Calculated properties

cubic perovskite potassium trifluoronickelate was studied in optB86b-vdW, where its m_spin(Ni) equals 1.52 μ_B. In the lab, it shows an ordered moment of 1.9 μB (perovskite, for Ni, neutron diffraction).

Ni2MnIn (Fm-3m) was studied in r²SCAN0, where its m_spin(Ni) equals 1.03 μ_B and its m_spin(Mn) equals 4.22 μ_B. Measurements on it find an ordered moment of 0.2 μB (for Ni, 50 K, neutron powder diffraction) and an ordered moment of 3.7 μB (for Mn, 15 K, XMCD).

trinickel phosphide (Ni3P) (I-4) was studied in rVV10, where its m_spin(Ni) equals 0.00 μ_B.

MgNi3C (Pm-3m) was studied in BLYP, where its m_spin(Ni) equals 0.00 μ_B.

CdCl2-type NiI2 (R-3m) was studied in MS2, where its m_spin(Ni) equals 1.44 μ_B. As measured, NiI2 (R-3m) has an ordered moment of 1.6 μB (for Ni, at 4.2 K).

Within revPBE+D3, rutile-type nickel difluoride (remark: D3 may have made this false) is found to have a m_spin(Ni) of 1.62 μ_B. As measured, it has an ordered moment of 1.96 μB (rutile with small orthorhombic distortion below TN, single crystal, for Ni, 10 K, high-energy nonresonant magnetic x-ray diffraction).

Ni31Si12 (P321) was studied in BEEF-vdW, where its m_spin(Ni) equals 0.00 μ_B.

Within r²SCAN+rVV10, Ni2TiAl (Fm-3m) is found to have a m_spin(Ni) of 0.00 μ_B.